[r2SCAN] LaPd₂Ge₂ in I4/mmm: unit-cell parameter a = 4.384 Å, c = 10.13 Å, ρ = 8.480 g/cm^3, mean nearest-neighbor separation = 2.689 Å, distance from lanthanum to the closest atom in its first coordination shell = 3.345 Å, first-shell La bond distance (max.) = 3.349 Å [observed: a = 4.338, c = 10.063 Å (CeAl2Ga2 type)]
[PBE+U] Y₂MnVO₆ in P2₁/c: unit-cell parameter a = 5.353 Å, b = 5.799 Å, c = 9.198 Å, lattice angle β of the conventional cell = 125.1 degrees
[PBE+D3(BJ)] InGa3Se2S2 in P3m1, +3.6% biaxial strain in the (0001) plane: unit-cell parameter a = 3.889 Å, c = 15.55 Å, ρ = 4.452 g/cm^3, mean nearest-neighbor separation = 2.494 Å, distance from selenium to the closest atom in its first coordination shell = 2.514 Å, first-shell Se bond distance (max.) = 2.518 Å
[PBE] TaNbCSi in R3m: unit-cell parameter a = 3.164 Å, c = 19.69 Å, ρ = 9.162 g/cm^3, mean nearest-neighbor separation = 2.326 Å
[PBEsol] cotunnite (PbCl2) in Pnma, +2.4% biaxial strain in the (010) plane: unit-cell parameter a = 7.721 Å, b = 4.389 Å, c = 9.284 Å, ρ = 5.871 g/cm^3, mean nearest-neighbor separation = 2.842 Å, distance from lead to the closest atom in its first coordination shell = 2.825 Å [observed: PbCl2 (Pnma): a = 7.608, b = 4.525, c = 9.03 Å (on the paper's own axes); unstrained PbCl2 (cotunnite, Pnma): density = 5.85 g/cm³]
[r2SCAN] ThSbTe in P4/nmm: unit-cell parameter a = 4.449 Å, c = 9.177 Å, ρ = 8.802 g/cm^3, mean nearest-neighbor separation = 3.241 Å
[PBE] 3C-SiC in F-43m: unit-cell parameter a = 4.379 Å, ρ = 3.171 g/cm^3, mean nearest-neighbor separation = 1.896 Å, distance from carbon to the closest atom in its first coordination shell = 1.896 Å, first-shell C bond distance (max.) = 1.896 Å [observed: a = 4.358 Å (β), density = 3.2 g/cm³ (cubic, 298 K)]
[PBEsol] Zr2NO in R-3m: unit-cell parameter a = 3.221 Å, c = 15.79 Å, ρ = 7.463 g/cm^3, mean nearest-neighbor separation = 2.251 Å
[r2SCAN+D3(BJ)] Sn5S3Se7 in P3m1, -3% biaxial strain in the (0001) plane: unit-cell parameter a = 3.663 Å, c = 31.39 Å, ρ = 5.657 g/cm^3, mean nearest-neighbor separation = 2.630 Å, distance from sulfur to the closest atom in its first coordination shell = 2.573 Å, first-shell S bond distance (max.) = 2.575 Å
[PBEsol] B3 AlAs: unit-cell parameter a = 5.681 Å, ρ = 3.691 g/cm^3, mean nearest-neighbor separation = 2.460 Å, distance from aluminum to the closest atom in its first coordination shell = 2.460 Å, first-shell Al bond distance (max.) = 2.460 Å [observed: a = 5.66 Å (298 K), density = 3.76 g/cm³ (zincblende)]
[PBEsol] CoCu₃ in Pmmm: unit-cell parameter a = 2.454 Å, b = 3.599 Å, c = 5.032 Å, ρ = 9.324 g/cm^3, mean nearest-neighbor separation = 2.454 Å
[PBE] Sc₄InB₂N₇ in Cm, (001) biaxial strain, ε = +0.5%: unit-cell parameter a = 13.52 Å, b = 3.032 Å, c = 8.365 Å, ρ = 4.127 g/cm^3, mean nearest-neighbor separation = 1.871 Å, distance from boron to the closest atom in its first coordination shell = 1.379 Å
[r2SCAN] IrMoO₅ in Amm2, (001) biaxial strain, ε = -0.8%: unit-cell parameter a = 3.733 Å, b = 3.890 Å, c = 12.43 Å, ρ = 6.776 g/cm^3, mean nearest-neighbor separation = 1.875 Å, distance from iridium to the closest atom in its first coordination shell = 1.867 Å
[PBE] GaBiO₄ in P3₁21, (0001) biaxial strain, ε = -3%: unit-cell parameter a = 5.140 Å, c = 12.74 Å, ρ = 5.856 g/cm^3, mean nearest-neighbor separation = 1.892 Å, distance from bismuth to the closest atom in its first coordination shell = 2.027 Å, first-shell Bi bond distance (max.) = 2.038 Å
[PBE] La₃HgN in Pm3̄m, at 1 GPa: unit-cell parameter a = 5.091 Å, ρ = 7.943 g/cm^3, mean nearest-neighbor separation = 2.757 Å, avg. NN distance at the Hg site (12 neighbors) = 3.600 Å
[PBE] V₄OsSb₂ in I4/mcm: unit-cell parameter a = 10.07 Å, c = 4.816 Å
[PBEsol] Li₂NbBiO₆ in R3, (0001) biaxial strain, ε = +1.2%: unit-cell parameter a = 5.404 Å, c = 28.86 Å, ρ = 5.619 g/cm^3, mean nearest-neighbor separation = 1.969 Å, distance from niobium to the closest atom in its first coordination shell = 1.849 Å, first-shell Nb bond distance (max.) = 1.877 Å
[r2SCAN] MoPtNiAl₃ in Amm2, under uniaxial strain of -2.4% in the [100] direction: unit-cell parameter a = 3.396 Å, b = 3.957 Å, c = 12.27 Å, ρ = 8.671 g/cm^3, mean nearest-neighbor separation = 2.592 Å, distance from molybdenum to the closest atom in its first coordination shell = 2.608 Å
[PBE] Ni₅SiAs₃ in C2/c: unit-cell parameter a = 12.73 Å, b = 6.350 Å, c = 6.466 Å, lattice angle β of the conventional cell = 109.2 degrees
[r2SCAN] GeSi₄C₅ in Cm, (100) biaxial strain, ε = +3%: unit-cell parameter a = 16.36 Å, b = 3.168 Å, c = 4.603 Å, ρ = 3.553 g/cm^3, mean nearest-neighbor separation = 1.837 Å, distance from germanium to the closest atom in its first coordination shell = 1.979 Å
[PBE] Ho₂Mn₂In in C2/c: unit-cell parameter a = 9.710 Å, b = 5.585 Å, c = 8.016 Å, lattice angle β of the conventional cell = 104.4 degrees
[PBE] MgCd₂O₃ in P3̄m1, (0001) biaxial strain, ε = +2%: unit-cell parameter a = 3.307 Å, c = 7.986 Å, ρ = 6.523 g/cm^3, mean nearest-neighbor separation = 2.296 Å, distance from cadmium to the closest atom in its first coordination shell = 2.374 Å, first-shell Cd bond distance (max.) = 2.400 Å
[PBEsol] PbZnTe₂ in I4/mcm, at 4 GPa: unit-cell parameter a = 7.668 Å, c = 6.856 Å, ρ = 8.696 g/cm^3, mean nearest-neighbor separation = 2.804 Å, distance from zinc to the closest atom in its first coordination shell = 2.645 Å, first-shell Zn bond distance (max.) = 2.645 Å
[r2SCAN] Sr2ZrHfO6 in P4/mmm, at 4 GPa: unit-cell parameter a = 4.098 Å, c = 8.197 Å, ρ = 6.527 g/cm^3, mean nearest-neighbor separation = 2.212 Å, distance from zirconium to the closest atom in its first coordination shell = 2.049 Å, first-shell Zr bond distance (max.) = 2.065 Å